Simulation summary

GeMg4O5 (I4/mmm), at 10 GPa by DFT-r2SCAN => cell length a 3.008 Å, c-axis length 21.30 Å, density 4.305 g/cm3, average nearest-neighbor distance 2.050 Å, shortest Mg–neighbor distance in the first coordination shell 2.019 Å, largest Mg–ligand distance in the first coordination shell 2.247 Å
tetragonal Sc6In2CN (P4/mmm) by DFT-r2SCAN => cell length a 4.507 Å, c-axis length 9.013 Å, density 4.766 g/cm3, average nearest-neighbor distance 2.434 Å
tetragonal MgZr2Pt9 (P4/mmm), biaxial ε∥ = +1%, (110) plane by DFT-r2SCAN => cell length a 4.005 Å, c-axis length 12.03 Å, density 16.89 g/cm3, average nearest-neighbor distance 2.804 Å, shortest Zr–neighbor distance in the first coordination shell 2.801 Å, largest Zr–ligand distance in the first coordination shell 2.887 Å
tetragonal Pd15AgSn4 (P4/mmm) by DFT-PBEsol => cell length a 3.972 Å, c-axis length 19.73 Å, density 11.62 g/cm3, average nearest-neighbor distance 2.785 Å
orthorhombic CoVO4 (Cmmm), biaxial ε∥ = -2%, (100) plane by DFT-r2SCAN => cell length a 6.218 Å, lattice parameter b 6.122 Å, c-axis length 2.772 Å, density 5.473 g/cm3, average nearest-neighbor distance 1.844 Å, shortest O–neighbor distance in the first coordination shell 1.833 Å
Hf2TaS2Se4 (P3m1), -0.8% uniaxial strain along [0001] by r²SCAN+rVV10 => cell length a 3.627 Å, c-axis length 18.20 Å, density 7.353 g/cm3, average nearest-neighbor distance 2.585 Å, shortest S–neighbor distance in the first coordination shell 2.510 Å, largest S–ligand distance in the first coordination shell 2.525 Å
A15 Cr3Pt by DFT-r2SCAN => cell length a 4.629 Å, density 11.75 g/cm3, average nearest-neighbor distance 2.383 Å, shortest Pt–neighbor distance in the first coordination shell 2.588 Å, largest Pt–ligand distance in the first coordination shell 2.588 Å [observed: a = 4.706 Å (A15)]
rhombohedral PtCo3Ni (R3m) by DFT-PBEsol => cell length a 2.572 Å, c-axis length 30.52 Å, density 12.27 g/cm3, average nearest-neighbor distance 2.459 Å, shortest Ni–neighbor distance in the first coordination shell 2.434 Å, largest Ni–ligand distance in the first coordination shell 2.649 Å
hexagonal Zr3InN2 (P6_3/mmc), pressurized to 16 GPa by DFT-r2SCAN => cell length a 3.175 Å, c-axis length 19.84 Å, density 7.987 g/cm3, average nearest-neighbor distance 2.367 Å
hexagonal barium nickel trioxide (P6_3mc), biaxial ε∥ = +1.5%, (0001) plane by DFT-PBEsol => cell length a 5.692 Å, c-axis length 4.772 Å, density 6.053 g/cm3, average nearest-neighbor distance 2.069 Å, shortest Ni–neighbor distance in the first coordination shell 1.871 Å, largest Ni–ligand distance in the first coordination shell 1.874 Å [observed: unstrained BaNiO3 (P63mc): a = 5.631, c = 4.808 Å (diffraction)]
monoclinic CaMgHg2Zn3S7 (Cm), pressurized to 0.5 GPa by DFT-HSE06 => cell length a 29.20 Å, lattice parameter b 4.016 Å, c-axis length 5.631 Å, density 4.540 g/cm3, average nearest-neighbor distance 2.404 Å, shortest S–neighbor distance in the first coordination shell 2.324 Å
rhombohedral Tl4MnSnF12 (R-3m), pressurized to 6 GPa by DFT-PBEsol => cell length a 5.709 Å, c-axis length 27.84 Å, density 7.730 g/cm3, average nearest-neighbor distance 2.099 Å, shortest F–neighbor distance in the first coordination shell 1.815 Å, largest F–ligand distance in the first coordination shell 1.973 Å
tetragonal thallium monoselenide by DFT-r2SCAN => cell length a 8.146 Å, c-axis length 7.084 Å, density 8.007 g/cm3, average nearest-neighbor distance 2.897 Å [observed: a = 8.04, c = 7.01 Å (TlSe type), density = 8.15 g/cm³ (tetragonal)]
monoclinic C4H7BrINS2 (Cc), pressurized to 3 GPa by r²SCAN+D3(BJ) => cell length a 14.43 Å, lattice parameter b 5.705 Å, c-axis length 11.35 Å, density 2.931 g/cm3, average nearest-neighbor distance 1.380 Å, shortest H–neighbor distance in the first coordination shell 1.081 Å [observed: C4H7BrINS2 (Cc): a = 15.687, b = 5.807, c = 12.675 Å (293 K, X-ray diffraction, on the paper's own axes)]
α-diarsenic tritelluride (C2/m), biaxial ε∥ = -2.4%, (100) plane by HSE06+D3 => cell length a 14.69 Å, lattice parameter b 3.896 Å, c-axis length 9.703 Å, density 6.386 g/cm3, average nearest-neighbor distance 2.676 Å, shortest Te–neighbor distance in the first coordination shell 2.625 Å [observed: As2Te3 (C2/m): a = 14.4 Å (300 K, on the paper's own axes); unstrained As2Te3 (monoclinic, C2/m): density = 6.25 g/cm³]
orthorhombic Y4BiSb3 (Cmmm), pressurized to 2 GPa by DFT-r2SCAN => cell length a 8.739 Å, lattice parameter b 12.35 Å, c-axis length 4.363 Å, density 6.556 g/cm3, average nearest-neighbor distance 3.078 Å, shortest Sb–neighbor distance in the first coordination shell 3.068 Å
Pd3Fe7 (C2/m), spins ferromagnetic by DFT-r2SCAN => cell length a 13.60 Å, lattice parameter b 3.801 Å, c-axis length 5.241 Å, density 8.958 g/cm3, average nearest-neighbor distance 2.562 Å, interaxial angle β in the conventional cell 103.7 degrees
monoclinic Ca4PtAg (C2/c), biaxial ε∥ = +0.8%, (001) plane by DFT-r2SCAN => cell length a 9.503 Å, lattice parameter b 13.77 Å, c-axis length 6.708 Å, density 4.226 g/cm3, average nearest-neighbor distance 2.999 Å, shortest Pt–neighbor distance in the first coordination shell 2.939 Å
rhombohedral Ti3Mo2C2N3 (R3m), pressurized to 16 GPa by DFT-r2SCAN => cell length a 2.973 Å, c-axis length 37.21 Å, density 7.023 g/cm3, average nearest-neighbor distance 2.092 Å, shortest Mo–neighbor distance in the first coordination shell 2.103 Å, largest Mo–ligand distance in the first coordination shell 2.213 Å
tetragonal Rb2AgF5 (P4/mmm) by DFT-r2SCAN => cell length a 5.984 Å, c-axis length 4.353 Å, density 3.982 g/cm3, average nearest-neighbor distance 2.274 Å, shortest Rb–neighbor distance in the first coordination shell 2.992 Å, largest Rb–ligand distance in the first coordination shell 3.037 Å
tetragonal FeGa4Al (I4/mcm), +1% [110] uniaxial strain by DFT-PBEsol => cell length a 6.230 Å, c-axis length 9.477 Å, density 6.533 g/cm3, average nearest-neighbor distance 2.493 Å, shortest Al–neighbor distance in the first coordination shell 2.369 Å, largest Al–ligand distance in the first coordination shell 2.369 Å
monoclinic Hf2V6SiGe3 (C2) by DFT-PBEsol => cell length a 8.559 Å, lattice parameter b 8.196 Å, c-axis length 5.104 Å, density 8.428 g/cm3, average nearest-neighbor distance 2.524 Å, interaxial angle β in the conventional cell 90.01 degrees
tetragonal MgCdSc3Ag (I4/mmm), biaxial ε∥ = -1%, (110) plane by DFT-r2SCAN => cell length a 4.915 Å, c-axis length 21.16 Å, density 4.931 g/cm3, average nearest-neighbor distance 2.997 Å, shortest Sc–neighbor distance in the first coordination shell 2.959 Å, largest Sc–ligand distance in the first coordination shell 3.644 Å
orthorhombic dipotassium peroxide (Cmce) by DFT-HSE06 => cell length a 6.745 Å, lattice parameter b 7.001 Å, c-axis length 6.508 Å, density 2.381 g/cm3, average nearest-neighbor distance 2.088 Å, shortest O–neighbor distance in the first coordination shell 1.492 Å [observed: a = 6.736, b = 7.001, c = 6.479 Å (diffraction, on the paper's own axes), density = 2.4 g/cm³]